crystal, space group, system, lab value, theory, remark, magnetic moment per atom [μB/atom]
RuW, "Pm3̄m, No. 221", -, -, HSE06, doubtful, 0.70
Mn3Ir, Pm-3m, -, -, PBEsol, -, 0.20
Al₃Co₂Rh, "P4/mmm, No. 123", -, -, HSE06, -, 0.17
Sr2IrBiO6, P-1, on the lattice of Ba2IrBiO6, -, LDA, -, 0.12
AuV, "P4/nmm, No. 129", -, -, N12, -, 0.00
VWTe₄, "P6̄m2, No. 187", -, -, r2SCAN0, -, 0.17
Fe₃V, "Pm3̄m, No. 221", uniaxial strain ∥ [111]: +1%, -, r²SCAN, doubtful, 1.19
Ga₂Ni₃Fe₃, "Fmmm, No. 69", -, -, PBEsol+SOC, -, 1.02
L21 Co₂MnGe, -, uniaxial strain ∥ [111]: +1.6%, "unstrained Co2MnGe (Fm-3m): saturation moment per atom = 1.25 μB (polycrystal, 4.2 K, magnetisation at 70 kOe)", WC, -, 1.25
AuCrSc₂C, "P4/mmm, No. 123", 4 GPa, -, AM05, -, 0.36
Mo₂VS₅Se, "P3m1, No. 156", -, -, HISS, -, 0.11
Ca2FeO3, Immm, on the lattice of Sr2FeO3, -, PBEsol, -, 0.45
CrAg5, Cmmm, -, -, LDA, -, 0.70
AlNiCo₂, "P4/mmm, No. 123", uniaxial strain ∥ [110]: -3%, -, PBEsol, -, 0.69
L21 AlCo₂Ta, -, "ε = -2.25% along [110], all other strain components zero", "unstrained AlCo2Ta (L2_1, Fm-3m): saturation moment per atom = 0.375 μB", PBEsol, -, 0.48
Pt₄CrV, "Pmmm, No. 47", uniaxial strain ∥ [010]: -3%, -, AM05, -, 0.23
CoCu₂, "P3̄m1, No. 164", -, -, HSE06, -, 0.68
GaFeIrSc, "F4̄3m, No. 216", -, -, r²SCAN, -, 0.54
MoN₂F₄, "P1̄, No. 2", uniaxial strain ∥ [100]: -1.6%, -, HISS, -, 0.29
EuAg4Sb2, R-3m, -, "saturation moment per atom = 0.9857 μB (trigonal CaCu4P2-type, single crystal, in a saturating field, 2 K, VSM magnetisation)", HSE06, -, 1.00
L10 IrMn, P4/mmm, +2.25% uniaxial strain along [001], -, PBEsol, -, 0.00
Ti₆CN₅, "P6̄m2, No. 187", -, -, r²SCAN, doubtful, 0.27
ordered TiCd₀.₇₅Hg₀.₂₅, "I4/mmm, No. 139", -, -, PBEsol+SOC, -, 0.44
ZnV₃, "Pm3̄n, No. 223", at the lattice parameters of V₃Au, -, PBEsol, -, 0.35